Simulation summary

AlB2N3 in I-4m2, +1% biaxial strain in the (001) plane by DFT-PBEsol -> lowest zone-centre optic mode frequency (negative when imaginary) 332.8 cm^-1, κl,avg (300 K) 169.2 W/(m·K), lattice thermal conductivity perpendicular to the c axis at room temperature 195.6 W/(m·K), orientation-averaged phonon thermal conductivity at room temperature for isotopically pure material 180.7 W/(m·K)
MgCd7SSe7 in P3m1 by hybrid DFT (HSE06) -> volume 28.2 A^3/atom
Sr4O2SBr2 in C2/m by DFT-PBEsol -> formation energy per atom -2.45 eV atom⁻¹
Ga2CO in P-4m2 by DFT (r2SCAN) -> maximum zone-centre vibrational frequency of the computational cell 764.6 cm^-1
TaV2N3 in R32 by DFT-PBEsol -> bulk modulus B0 355 GPa
MgLaZn in P-62m by PET-OMat-S (machine-learned potential) -> modulus of rigidity (Hill average) 14.81 GPa, E_VRH 39.64 GPa, single-crystal elastic constant C11 54.20 GPa, single-crystal elastic constant C12 27.45 GPa, single-crystal elastic constant C13 38.02 GPa, single-crystal elastic constant C33 56.66 GPa
delafossite AgInO2, +1% uniaxial strain along [11-20] by MACE-MPA-0 (machine-learned potential) (remark: without LO-TO splitting) -> ω_max(Γ) 520 cm^-1; vs experimental value: unstrained AgInO2 (3-layer polytype, R-3m): highest zone-centre phonon 614 cm⁻¹ (powder, Raman)
Ag2S3Mo3O16 in C2 by DFT (r2SCAN) -> volume 14.1 A^3/atom
SiS2 in Pna2_1 by hybrid DFT (HSE06) -> calculated electronic band gap 4.18 eV
BiSb3O8 in C2 by DFT-PBEsol -> εs 22.8
Pt7In in Fm-3m by DFT (r2SCAN) -> electrical resistivity at 300 K 15.7 μΩ·cm
In2GaAlP4 in Pm by HISS+SOC -> calculated minimum direct energy gap 2.116 eV
Co2Al2SnSi in Imma by HISS -> volume 14.8 A^3/atom
ordered Sn0.5Ge0.25Si0.25 in P3m1, +1.5% biaxial strain in the (11-20) plane, other dimensions held by DFT (r2SCAN) -> D(E) averaged from about 0.2 eV below to about 0.2 eV above EF 0.207 states/eV per atom, average Fermi velocity 4.437 10⁵ m/s, energy relative to the unstrained structure 4.763 meV per atom, mean in-plane normal stress in the tension-positive convention 1.903 GPa
MgC2 in P42/mnm by vdW-DF-cx -> volume 12.8 A^3/atom
Zr8Co2NiPd in P422 by DFT (r2SCAN) -> volume 18.7 A^3/atom
BiPTe2S in P2/m by HSE06+D3(BJ) (remark: doubtful: the gap is so narrow that the bands may be inverted) -> me* 0.09 m_e
Ni4N in Pm-3m, -2.4% biaxial strain in the (001) plane by DFT (r2SCAN) -> calculated electronic band gap 0.00 eV
Zr2RuHg in P4/mmm by DFT (r2SCAN) -> formation energy per atom -0.43 eV atom⁻¹
Y2SSeH2 in P-3m1 by DFT (r2SCAN) -> volume 15.9 A^3/atom
ScTlSnBr6 in P312 by DFT-PBEsol -> harmonic mean of the directional hole effective masses 2.280 m_e, modulus of rigidity (Hill average) 4.82 GPa, E_VRH 13.13 GPa, single-crystal elastic constant C11 30.63 GPa, single-crystal elastic constant C12 22.30 GPa
YZr2N3 in I4/mmm, +0.5% biaxial strain in the (001) plane by DFT-PBEsol -> volume 12.6 A^3/atom
Ba2MgB2S6 in C2/m by DFT (r2SCAN) -> me* 0.71 m_e
TiZr4S3Se7 in P3m1 by r2SCAN+D3(BJ) -> formation energy per atom -1.60 eV atom⁻¹
Au2Sn3In in P-6m2 by DFT (r2SCAN) -> D(E) averaged from about 0.2 eV below to about 0.2 eV above EF 0.480 states/eV per atom, directionally averaged bare plasma frequency 7.887 eV, unscreened plasma energy in the basal plane 7.524 eV, intraband plasma energy for polarisation parallel to the c axis 8.568 eV, direction-averaged ρλ 8.743 10⁻¹⁶ Ω m², ρλ perpendicular to the c-axis 9.739 10⁻¹⁶ Ω m²
K4GaI5 in I4 by hybrid DFT (HSE06) -> calculated minimum direct energy gap 3.888 eV, harmonic mean of the directional hole effective masses 1.133 m_e
AgAuCuVTe4 in P222 by TASK -> calculated electronic band gap 0.68 eV
SrCuSn2Si in I4mm, on the lattice of SrPtSn2Si by hybrid DFT (HSE06) (remark: without LO-TO splitting) -> ω_max(Γ) 312 cm^-1
Sc2Y in P6/mmm by DFT-PBEsol -> D_calc 3.825 g/cm³, avg. NN distance rNN 3.105 Å, unit-cell parameter a 5.243 Å, unit-cell edge length c 3.261 Å, average of the 11 shortest interatomic distances from the Sc site 3.294 Å
ZnPbHg2SeTe3 in Pmm2, on the lattice of ZnCdHg2SeTe3 by DFT-PBEsol -> lowest zone-centre optic mode frequency (negative when imaginary) -31.36 cm^-1
Na2ThBr6 in P-31m by r2SCAN+D3(BJ) -> harmonic mean of the directional hole effective masses 1.347 m_e
TiNb4AlC2 in P-6m2 by TM -> volume 14.7 A^3/atom